Computed values

Within PBEsol, L12 Rh₃Ta (Pm-3m) is found to have a lattice constant a of 3.846 Å, a density of 14.29 g/cm³, a mean distance to the nearest neighbour of 2.720 Å and a mean distance from Ta to its 12 nearest neighbours of 2.720 Å. Experimentally, it has a = 3.86 Å. Within PBEsol on HSE06 bands+SOC, K₂Te (Fm-3m) (pressure: 1.5 GPa) is found to have an electron mobility at 300 K (mean over directions) of 83.36 cm²/(V s). Al₅RuW₂ (P4/mmm) was studied in PBEsol, where its density equals 8.521 g/cm³, its mean distance to the nearest neighbour equals 2.682 Å, its lattice constant a equals 3.793 Å, its lattice constant c equals 8.175 Å and its mean distance from the Ru site to its 12 nearest neighbours equals 2.726 Å. Within r2SCAN, HfIr3 (Pm-3m) (+2.4% biaxial strain in the (001) plane) is found to have a lowest optical phonon at the zone centre (negative if imaginary) of 119.4 cm⁻¹. Within PBEsol, C₂Ca-I (I4/mmm) is found to have a volume of 15.4 Å³/atom. Measurements on C2Ca (P-1) find a volume of 16.32 Å³/atom (diffraction). Within PBEsol, zinc-blende GaP (F-43m) (-1.6% biaxial strain in the (001) plane) is found to have a volume of 19.7 Å³/atom. In experiments on unstrained GaP (F-43m), the volume is 20.24 Å³/atom (diffraction). zinc-blende ZnS (F-43m) (-1% biaxial strain in the (001) plane) was studied in MACE-MPA-0 (machine-learned potential), where its energy relative to the unstrained cell equals 0.976 meV/atom and its mean in-plane stress, positive in tension equals -0.781 GPa. In2AlN3 (I-4m2) was studied in PBE, where its hole mass (harmonic mean over directions) equals 0.204 m_e. ordered Sn₀.₃₇₅Si₀.₆₂₅ (P-4m2) was studied in PET-OMAD-S (machine-learned potential) (remark: without LO-TO splitting), where its highest zone-center phonon frequency equals 428 cm-1. Within PBEsol, L12 PdCu3 (Pm-3m) (remark: doubtful) is found to have a mean Fermi velocity of 6.226 10⁵ m/s. CdNV₃ (Pm-3m) was studied in PET-OMat-S (machine-learned potential), where its formation energy equals -0.40 eV/atom. rhombohedral Al₄C₃ ((0001)-plane biaxial strain: -0.8%) was studied in PET-OMat-S (machine-learned potential), where its volume equals 11.5 Å³/atom. Experiment gives unstrained Al4C3 (R-3m) a volume of 11.42 Å³/atom (diffraction). Within PET-OMAD-S (machine-learned potential), AlN is found to have a volume of 10.5 Å³/atom. In the lab, it shows a volume of 10.43 Å³/atom (diffraction). Within PBEsol, B₂CLuNi₂ (I4/mmm) is found to have a bulk modulus of 207 GPa. antifluorite GeMg₂ (Fm-3m) was studied in PBEsol, where its bulk modulus equals 53 GPa. Measurements on GeMg2 (Fm-3m) find a bulk modulus of 54.6 GPa (Voigt average from measured stiffnesses). Within rSCAN, Al (pressure: 6 GPa) is found to have a calculated band gap of 0.00 eV. In the lab, Al (Fm-3m) at ambient pressure shows a band gap of 0 eV (a metal, no gap). Within optB86b-vdW, CrB-type CaSi ((001)-plane biaxial strain: +0.8%) is found to have a density of states within about 0.2 eV of the Fermi level of 0.452 states/eV per atom, a mean Fermi velocity of 3.684 10⁵ m/s, an energy relative to the unstrained cell of 1.067 meV/atom and a mean in-plane stress, positive in tension of 0.939 GPa. Within PBE, Al2AsSb (P-4m2) is found to have a hole mass (harmonic mean over directions) of 0.177 m_e, a shear modulus (Hill average) of 34.41 GPa, a Young's modulus (Hill average) of 86.24 GPa, an elastic constant C11 of 109.4 GPa and an elastic constant C12 of 22.27 GPa. BaMo₂O₈Pb (I-4) was studied in PBEsol, where its volume equals 15.5 Å³/atom. Within r2SCAN, Al₂IrRh (P4/mmm) ((1+1) SL) is found to have an elastic Debye temperature of 451.6 K. TaN (P63/mmc) was studied in PBEsol, where its phonon-limited resistivity at 300 K equals 20.4 μΩ cm. Measurements on TaN (phase not stated) find a resistivity of 135 μΩ cm (298 K, conductivity). Within MACE-MPA-0 (machine-learned potential), ordered Ta₀.₅Nb₀.₅C (P4/mmm) is found to have a volume of 11.3 Å³/atom. Within MACE-MPA-0 (machine-learned potential), GaHSnSr (P3m1) ((0001)-plane biaxial strain: -0.8%) is found to have an energy relative to the unstrained cell of 0.920 meV/atom and a mean in-plane stress, positive in tension of -0.845 GPa. Within PBEsol, Cd₂P₂Sr (P-3m1) is found to have a density of 5.354 g/cm³, a mean distance to the nearest neighbour of 2.714 Å, a lattice constant a of 4.317 Å, a lattice constant c of 7.194 Å and a mean distance from the Sr site to its 6 nearest neighbours of 3.083 Å. When it is measured, a = 4.338 Å (powder, Guinier X-ray diffraction). silver subfluoride (Ag₂F) (P-3m1) (ε_[1-100] = +2%, uniaxial) was studied in r2SCAN (remark: without LO-TO splitting), where its highest zone-center phonon frequency equals 259 cm-1. NaInSe2 (R-3m) was studied in GW (G₀W₀@PBE), where its calculated smallest direct gap equals 2.149 eV. TaHfN (P4/nmm) was studied in r2SCAN, where its formation energy equals -0.81 eV/atom. Within PBE, ZrSiC2 (P3m1) is found to have a mean electron effective mass of 0.25 m_e. Within PBEsol, Ta₃W (P4/mmm) (using the WMo₃ cell parameters) is found to have a mean distance to the nearest neighbour of 2.705 Å and a mean distance from the Ta site to its 8 nearest neighbours of 2.723 Å. Within PBEsol, NNbZr (P3m1) is found to have an elastic constant C13 of 122.3 GPa, an elastic constant C33 of 396.8 GPa, an elastic constant C44 of 83.21 GPa, a Drude plasma energy (mean over directions) of 2.800 eV, a Drude plasma energy (in the basal plane) of 2.618 eV and a Drude plasma energy (along c) of 3.134 eV. Within r2SCAN, B1 LaP (ε_[001] = -0.75%, uniaxial) (remark: doubtful: the gap is so narrow that the bands may be crossed or inverted) is found to have a calculated smallest direct gap of 0.306 eV. Within PBEsol, hcp Mg (pressure: 0.5 GPa) (remark: doubtful) is found to have a density of states within about 0.2 eV of the Fermi level of 0.371 states/eV per atom.